First-principles data

With GGA-PBEsol, we obtain for neutral Sc_i in Ba2CuScO4 (P4/mmm) (32-atom host supercell, chemical potentials taken from the elemental phases) a defect formation energy of 0.9 eV.

With LDA, we obtain for Si_P (next to 1 B) in Al3B2P2As3 (R3m) (sublattice concentration 1/6) (remark: doubtful: it includes the strain energy of another functional's geometry) an energy of substitution of 2.2 eV.

With LDA, we obtain for N_C (next to 6 Mo) in TaNbMo2C2 (P3m1) (with 25% nitrogen) an average DOS within approximately ±0.4 eV of the Fermi level of 0.480 states/eV per atom.

With HSE, we obtain for a two-dimensional (2D) nanosheet of BiSbSeTe2 (Pm) (2L) a calculated smallest valence-to-conduction band gap at the same k-point of 0.784 eV.

Calculations on Mo_Ta in TiTaCo6 (P4/mmm) (sublattice concentration 1/4) with LDA yield an average DOS within approximately ±0.4 eV of the Fermi level of 1.134 states/eV per atom.

With GGA-PBEsol, we obtain for a (100) slab of Hf3Ge2 (P4/mbm) (slab thickness = 7.1 Å) a surface energy γ of 2.4 J/m².

Calculations on a two-dimensional (2D) nanosheet of Sb4Se3Te3 (P2/m) (1L) with r²SCAN+rVV10 yield a formation energy per atom of -0.1 eV atom⁻¹.

Calculations on zinc tin phosphide (P-4m2) with GGA-PBE yield a calculated largest spacing between adjacent energy levels near the Fermi level of 0.445 eV and a calculated occupied-unoccupied gap of 0.445 eV. When ZnSnP2 (chalcopyrite, I-42d) is measured, the band gap is 1.45 eV (300 K, direct, undoped).

Calculations on a two-dimensional (2D) nanosheet of beta-indium monoselenide (1L) with PBE+D3 yield an ionization potential (IP) of 6.0 eV.

With r²SCAN+rVV10, we obtain for a two-dimensional (2D) nanosheet of manganese(III) chloride (P3212) (2L) (remark: not the ground state) a maximum local spin moment of 3.601 μB.

Calculations on Pt3CoSi4 (Cmc21) with r²SCAN yield an average DOS within approximately ±0.4 eV of the Fermi level of 0.229 states/eV per atom.

Calculations on B1 sodium chloride with GGA-PBE yield a calculated smallest valence-to-conduction band gap at the same k-point of 5.179 eV. When it is measured, the band gap is 9.0 eV (approximate value).

Calculations on ThNi (Pnma) with PET-OMat-S (machine-learned potential) yield a mean atomic volume of 21 Å³/atom. Experiment gives it a volume of 21.61 Å³/atom (diffraction).

With PBE0@PBE, we obtain for Li2TaNbO6 (I4mm) a calculated bandgap of 4.6 eV.

Calculations on Al10InGaN12 (C2/m) with GGA-PBEsol yield a formation energy per atom of -1.1 eV atom⁻¹.

Calculations on Hf2CN (R-3m) with r²SCAN yield an average DOS within approximately ±0.4 eV of the Fermi level of 0.208 states/eV per atom.

Calculations on a (0001) slab of Tl3Pb (P63/mmc) (slab thickness = 11.2 Å) with LDA yield a calculated bandgap of 0.0 eV.

Calculations on a two-dimensional (2D) nanosheet of In4Ga2TeSe5 (Cm) (2L) with r²SCAN+rVV10 (remark: doubtful) yield an ionization potential (IP) of 5.7 eV.

Calculations on In_Si in 3C-silicon carbide (sublattice concentration 1/27) with GGA-PBEsol yield an energy of substitution of 4.5 eV.

Calculations on neutral Ge_Si (site 2 of 2) in GeSi3O8 (Immm) (36 atoms per supercell) with HSE06@PBE yield a calculated largest spacing between adjacent energy levels near the Fermi level of 5.418 eV and a calculated occupied-unoccupied gap of 5.418 eV.

Calculations on Ge_Al (site 3 of 4) in kyanite (Al2SiO5) (sublattice concentration 1/8) with TPSS yield a calculated largest spacing between adjacent energy levels near the Fermi level of 3.103 eV and a calculated occupied-unoccupied gap of 0.000 eV. When undoped Al2SiO5 (kyanite, P-1) is measured, the band gap is 9.4 eV (300 K, normal-incidence specular reflectance).

Calculations on neutral Nb_Li (site 2 of 2) in Li2TaNbS6 (R3) (30 atoms per supercell) with r²SCAN (remark: doubtful: the moment doesn't fit the electron count, so bands are partly filled on this k-mesh) yield a total spin magnetic moment of the cell of 0.875 μB and a maximum local spin moment of 0.514 μB.

With GGA-PBE, we obtain for a (110) slab of Zr2CN (P4/mmm) (slab thickness = 9.3 Å) a nearest-neighbor distance averaged over all atoms of 2.241 angstrom, a distance between the top and bottom atomic planes of the slab of 7.065 angstrom and a shortest interatomic contact of 2.145 angstrom.

Calculations on neutral v_P (site 2 of 2) in Ga4P3As (Amm2) (32 atoms per supercell) with r²SCAN+D3(BJ) (remark: doubtful: the moment doesn't fit the electron count, so bands are partly filled on this k-mesh) yield a total spin magnetic moment of the cell of 0.889 μB and a maximum local spin moment of 0.075 μB.